First-principles data

Task: estimate the r²SCAN result for Sr11CdV24O72 (No. 6).
Answer: calculated band gap 3.03 eV

Task: estimate the DD-r2SCANH with spin-orbit coupling result for ZrGe2O6 (No. 162).
Answer: calculated band gap 6.34 eV

Task: estimate the r²SCAN result for zincospiroffite (Zn2Te3O8).
Answer: calculated band gap 3.89 eV
Experimentally, Zn2Te3O8 (C2/c) has a band gap of 3.75 eV (single crystal, optical absorption).

Task: estimate the HSE06 result for V15WP64 (No. 5).
Answer: calculated band gap 0.92 eV

Q: What does HSE06 give for orthorhombic polyethylene (CH2)?
A: The calculated band gap is 7.96 eV.

Q: What does DD-r2SCANH with spin-orbit coupling give for ordered Hf0.875Zr0.125O2 (No. 119)?
A: The calculated band gap is 7.00 eV.

Q: What does HSE06 give for anticotunnite Li2O?
A: The calculated band gap is 7.49 eV.
In the lab, Li2O (Fm-3m) shows a band gap of 8.0 eV (single crystal).

Task: estimate the HSE06 result for Ti7V16SiO56 (R-3).
Answer: calculated band gap 3.40 eV

Task: estimate the HSE06 result for Sb4(PO4)3(SO4) (No. 8).
Answer: calculated band gap 1.86 eV

Task: estimate the r²SCAN result for NdNiP2 (No. 119) (remark: 4f levels left out).
Answer: calculated band gap 0.00 eV

Q: What does DD-RSH-CAM with spin-orbit coupling give for ordered CdTe0.25Se0.75 (No. 121)?
A: The calculated band gap is 1.72 eV.

Q: What does DD-RSH-CAM with spin-orbit coupling give for RbLuSe2 (No. 166)?
A: The calculated band gap is 3.20 eV.